Calculated properties

r2SCAN+rVV10 predicts that Sc₆CoCu₅ (#71) has a bulk modulus of 98 GPa.
r²SCAN predicts that alpha-NaFeO2-type KBiS₂ has a bulk modulus of 43 GPa.
r²SCAN gives Au₂C₃S₃ (#12) a bulk modulus of 36 GPa.
r²SCAN predicts that hexagonal BaFeO₃ has a bulk modulus of 143 GPa. Measurements on BaFeO3 (Pm-3m) find a bulk modulus of 120 GPa (powder X-ray diffraction in a diamond-anvil cell to 50 GPa).